Computed values

Calculations on a (001)-oriented surface of UTcC₂ (No. 62) (16.4 Å thick film) with r²SCAN yield a surface energy γ of 2.71 J/m^2.
With HISS, we obtain for a (100)-oriented surface of In₂Ga₂BAs₅ (No. 119) (5.9 Å thick film) (remark: doubtful: so small a gap may close between the k-points) a calculated energy band gap of 0.02 eV.
With N12, we obtain for a neutral missing Pd atom (V_Pd) (site 3 of 3) in La₂Pd₄GeAs₃ (No. 115) (supercell of 30 atoms) a density of states within about 0.4 eV of the Fermi energy of 0.514 states/eV per atom.
With LDA, we obtain for B on the Ge site (B_Ge) (site 5 of 5) in GeC (No. 156) (on 1 of 15 sublattice sites) (remark: doubtful: it includes the strain energy of another functional's geometry) a substitutional energy of 1.04 eV.
With DD-r2SCANH, we obtain for AgBiW2O8 (C2/m) a calculated max. energy gap near EF of 4.364 eV and a calculated gap between the highest occupied and lowest unoccupied levels of 4.364 eV.
With r²SCAN, we obtain for a (110)-oriented surface of Ta₅WMo₄ (No. 123) (4.5 Å thick film) a work function φ of 4.62 eV.
Calculations on a neutral missing Ta atom (V_Ta) in TaFeB₄ (No. 191) (pure-element reservoirs, 24-atom supercell) with PBEsol yield a formation energy of 3.37 eV.
With PET-OMat-S (machine-learned potential), we obtain for Zn2Al2InMnS8 (C2/m) a formation enthalpy of -0.80 eV atom⁻¹.
With HSEsol, we obtain for UHg₂ (No. 191) a density of states within about 0.2 eV of the Fermi energy of 0.333 states/eV per atom, a spin polarization around the Fermi energy of 2.28 % and a maximum local spin moment of 2.708 μ_B.
With PBEsol, we obtain for a neutral missing Sc atom (V_Sc) in Sc₄Ru₃In (No. 123) (pure-element reservoirs, 32-atom supercell) a formation energy of 3.27 eV.
With PET-OMAD-S (machine-learned potential), we obtain for the (100) surface of MgZrRh (P4/nmm) (16.2 Å film) a surface energy γ of 1.79 J/m^2.
With PBEsol, we obtain for B substituting for C in Tl3CO3F (P63/m) (1 in 4) (remark: doubtful: the moment doesn't fit the electron count, so bands are partly filled on this k-mesh) a total spin moment per cell of 0.875 μ_B and a maximum local spin moment of 0.152 μ_B.
With PBEsol, we obtain for Sc on the Ge site (Sc_Ge) in scheelite ZrGeO₄ (on 1 of 8 sublattice sites) a substitutional energy of -2.32 eV.
Calculations on N substituting for O in Ba2ScAuO6 (Fm-3m) (1 in 24) with mBEEF yield a calculated max. energy gap near EF of 0.966 eV and a calculated gap between the highest occupied and lowest unoccupied levels of 0.000 eV.
Calculations on As on the O site (As_O) (next to 5 Li and 1 Nb) in Li₃NbO₄ (No. 217) (on 1 of 16 sublattice sites) with r2SCAN+D3(BJ)-ATM yield a total spin moment per cell of 1 μ_B and a maximum local spin moment of 0.431 μ_B.
Calculations on a (100)-oriented surface of Pt₆Ni₅Al (No. 12) (6.5 Å thick film) with HSE06 yield a net magnetization of 0.66 μ_B/atom.
With PBEsol, we obtain for Fe substituting for Ni in Rb2NiF4 (I4/mmm) (1 in 4) (remark: doubtful: the moment doesn't fit the electron count, so bands are partly filled on this k-mesh) a total spin moment per cell of 2.16 μ_B and a maximum local spin moment of 3.455 μ_B.
With rVV10, we obtain for the (111) surface of Ba2OsH6 (Fm-3m) (13.8 Å film) (remark: doubtful: it includes the strain energy of another functional's geometry) a surface energy γ of 0.54 J/m^2.
Calculations on a (0001)-oriented surface of ilmenite-type ZnSnO₃ (14.0 Å thick film) with r²SCAN yield an average nearest-neighbor distance of 1.997 Å, a slab thickness between the outermost nuclei of 12.09 Å and a separation of the closest pair of atoms of 1.890 Å.
With PBEsol, we obtain for SnNb₂O₆ (No. 15) a volume per atom of 12.9 Å^3/atom. In experiments on it, the volume is 12.87 Å³/atom (diffraction).
Calculations on a (001)-oriented surface of Zr₂O (No. 136) (9.8 Å thick film) with HSE12s yield a work function φ of 3.28 eV.
With PBEsol, we obtain for a (101)-oriented surface of RbAuS₂ (No. 127) (14.5 Å thick film) an electron affinity of 3.36 eV.
With r²SCAN, we obtain for Se on the Ti site (Se_Ti) in macedonite (PbTiO₃) (on 1 of 8 sublattice sites) a unit-cell parameter a of 3.883 Å, a lattice constant c of 4.508 Å, an average nearest-neighbor distance at the 5-coordinate dopant site of 2.035 Å and a volume change per atom of 2.612 %.
Calculations on a (111)-oriented surface of fcc Co (6.0 Å thick film) with MEAM (force field) yield a surface energy γ of 1.92 J/m^2. As measured, Co (Fm-3m) has a mean surface energy of 2.282 J/m² (high temperature, near melting point).